Calculated properties

trippkeite (CuAs2O4) | r2SCAN | shear modulus: 16.9 GPa | modulus of elasticity: 43.7 GPa | ν: 0.29 | volumetric mass density: 4.41 g/cc | bulk modulus of elasticity: 29.7 GPa | AU: 6.1; vs experimental value: density 4.49 g/cm³ (trippkeite, single crystal)
CoNbTe5 in Cmcm | r²SCAN+rVV10 | shear modulus: 21.2 GPa | modulus of elasticity: 54.4 GPa | ν: 0.28 | volumetric mass density: 7.21 g/cc | bulk modulus of elasticity: 37.3 GPa | AU: 3.9
C11H14N2O5 in P21 | r²SCAN+rVV10 | shear modulus: 6.7 GPa | modulus of elasticity: 16.8 GPa | ν: 0.26 | volumetric mass density: 1.50 g/cc | bulk modulus of elasticity: 9.9 GPa | AU: 2.0
Ga2PdRu in No. 123 | r2SCAN | shear modulus: 74.5 GPa | modulus of elasticity: 198 GPa | ν: 0.33 | volumetric mass density: 10.3 g/cc | bulk modulus of elasticity: 189 GPa | AU: 0.09
BaGa3Al4 in P4/mmm | r2SCAN | shear modulus: 47.7 GPa | modulus of elasticity: 114 GPa | ν: 0.19 | volumetric mass density: 4.49 g/cc | bulk modulus of elasticity: 61.1 GPa | AU: 0.20
Al9Co3Si in No. 194 | r2SCAN | shear modulus: 86.4 GPa | modulus of elasticity: 215 GPa | ν: 0.24 | volumetric mass density: 4.25 g/cc | bulk modulus of elasticity: 140 GPa | AU: 0.11
LaGeI in No. 164 | r²SCAN+rVV10 | shear modulus: 11.3 GPa | modulus of elasticity: 29.8 GPa | ν: 0.32 | volumetric mass density: 5.78 g/cc | bulk modulus of elasticity: 26.2 GPa | AU: 1.6
B2 MgTl in Pm-3m | r2SCAN | shear modulus: 5.0 GPa | modulus of elasticity: 14.5 GPa | ν: 0.44 | volumetric mass density: 7.93 g/cc | bulk modulus of elasticity: 40.7 GPa | AU: 0.52
PdBa2F6 in No. 64 | r2SCAN | shear modulus: 16.4 GPa | modulus of elasticity: 45.2 GPa | ν: 0.37 | volumetric mass density: 5.01 g/cc | bulk modulus of elasticity: 60.0 GPa | AU: 0.37
SnTi8 in No. 139 | r2SCAN | shear modulus: 44.2 GPa | modulus of elasticity: 117 GPa | ν: 0.32 | volumetric mass density: 5.24 g/cc | bulk modulus of elasticity: 111 GPa | AU: 6.2
In2Mg3F8 in No. 12 | r²SCAN+rVV10 | shear modulus: 8.4 GPa | modulus of elasticity: 22.4 GPa | ν: 0.34 | volumetric mass density: 3.59 g/cc | bulk modulus of elasticity: 17.4 GPa | AU: 26
RhMnP in No. 189 | r2SCAN | shear modulus: 77.4 GPa | modulus of elasticity: 202 GPa | ν: 0.30 | volumetric mass density: 7.78 g/cc | bulk modulus of elasticity: 169 GPa | AU: 0.02; vs experimental value: bulk modulus 213.5 GPa (high-pressure X-ray diffraction)
Ga2Au3Ba in No. 63 | r2SCAN | shear modulus: 21.1 GPa | modulus of elasticity: 57.6 GPa | ν: 0.37 | volumetric mass density: 10.9 g/cc | bulk modulus of elasticity: 72.4 GPa | AU: 0.57
NaSCN in Pnma | r2SCAN | shear modulus: 7.9 GPa | modulus of elasticity: 20.6 GPa | ν: 0.30 | volumetric mass density: 1.79 g/cc | bulk modulus of elasticity: 17.2 GPa | AU: 0.62; vs experimental value: density 1.73 g/cm³
CuPd3Y4 in No. 25 | r2SCAN | shear modulus: 26.4 GPa | modulus of elasticity: 71.8 GPa | ν: 0.36 | volumetric mass density: 6.91 g/cc | bulk modulus of elasticity: 83.3 GPa | AU: 0.33
Be4NaSbO7 in No. 186 | r2SCAN | shear modulus: 127 GPa | modulus of elasticity: 313 GPa | ν: 0.24 | volumetric mass density: 4.29 g/cc | bulk modulus of elasticity: 199 GPa | AU: 0.04; vs experimental value: density 4.285 g/cm³ (swedenborgite)
Sc2Ga in P63/mmc | r2SCAN | shear modulus: 46.4 GPa | modulus of elasticity: 116 GPa | ν: 0.25 | volumetric mass density: 4.35 g/cc | bulk modulus of elasticity: 77.2 GPa | AU: 0.48
Al7InLa8O24 in No. 221 | r2SCAN | shear modulus: 130 GPa | modulus of elasticity: 321 GPa | ν: 0.24 | volumetric mass density: 6.64 g/cc | bulk modulus of elasticity: 204 GPa | AU: 0.06
PdPtF6 in R-3 | r2SCAN | shear modulus: 22.1 GPa | modulus of elasticity: 56.5 GPa | ν: 0.28 | volumetric mass density: 6.59 g/cc | bulk modulus of elasticity: 41.4 GPa | AU: 3.3
AlSiAsS in No. 156 | r²SCAN+rVV10 | shear modulus: 21.1 GPa | modulus of elasticity: 52.7 GPa | ν: 0.25 | volumetric mass density: 2.97 g/cc | bulk modulus of elasticity: 24.6 GPa | AU: 7.6
GaIn2Mg7 in No. 156 | r2SCAN | shear modulus: 17.5 GPa | modulus of elasticity: 46.2 GPa | ν: 0.32 | volumetric mass density: 3.35 g/cc | bulk modulus of elasticity: 42.9 GPa | AU: 2.8
SnBa in No. 63 | r2SCAN | shear modulus: 18.0 GPa | modulus of elasticity: 45.1 GPa | ν: 0.25 | volumetric mass density: 5.32 g/cc | bulk modulus of elasticity: 30.4 GPa | AU: 0.68
Pt2Y3Si4 in No. 12 | r2SCAN | shear modulus: 60.1 GPa | modulus of elasticity: 154 GPa | ν: 0.28 | volumetric mass density: 7.20 g/cc | bulk modulus of elasticity: 111 GPa | AU: 0.36
CrYGeO5 in No. 55 | r²SCAN+U | shear modulus: 95.0 GPa | modulus of elasticity: 243 GPa | ν: 0.28 | volumetric mass density: 5.52 g/cc | bulk modulus of elasticity: 184 GPa | AU: 0.29
AlPd4Y2Si3 in No. 115 | r2SCAN | shear modulus: 50.5 GPa | modulus of elasticity: 135 GPa | ν: 0.34 | volumetric mass density: 6.85 g/cc | bulk modulus of elasticity: 137 GPa | AU: 0.29
AgF2 in No. 60 | r²SCAN+rVV10 | shear modulus: 20.3 GPa | modulus of elasticity: 52.6 GPa | ν: 0.29 | volumetric mass density: 6.25 g/cc | bulk modulus of elasticity: 36.9 GPa | AU: 2.0; vs experimental value: AgF2 (Pbca): density 5.942 g/cm³ (293 K)
ordered RhSb0.25As0.75 in No. 6 | r2SCAN | shear modulus: 62.0 GPa | modulus of elasticity: 165 GPa | ν: 0.33 | volumetric mass density: 9.59 g/cc | bulk modulus of elasticity: 159 GPa | AU: 0.26
Sc6P2S3 in No. 12 | r2SCAN | shear modulus: 58.9 GPa | modulus of elasticity: 145 GPa | ν: 0.23 | volumetric mass density: 3.36 g/cc | bulk modulus of elasticity: 90.7 GPa | AU: 0.47
RuGd7I12 in No. 148 | r²SCAN+rVV10 | shear modulus: 14.4 GPa | modulus of elasticity: 35.9 GPa | ν: 0.24 | volumetric mass density: 6.13 g/cc | bulk modulus of elasticity: 23.4 GPa | AU: 0.21
Fe3Ca2O8 in No. 2 | r²SCAN+U | shear modulus: 49.3 GPa | modulus of elasticity: 131 GPa | ν: 0.32 | volumetric mass density: 4.05 g/cc | bulk modulus of elasticity: 122 GPa | AU: 0.76
Ga5NiY in No. 123 | r2SCAN | shear modulus: 47.0 GPa | modulus of elasticity: 120 GPa | ν: 0.28 | volumetric mass density: 6.85 g/cc | bulk modulus of elasticity: 89.2 GPa | AU: 0.37
CdDyCsTe3 in No. 63 | r²SCAN+rVV10 | shear modulus: 14.7 GPa | modulus of elasticity: 36.2 GPa | ν: 0.23 | volumetric mass density: 5.95 g/cc | bulk modulus of elasticity: 20.9 GPa | AU: 0.94; vs experimental value: density 5.956 g/cm³ (orthorhombic, calculated from X-ray cell)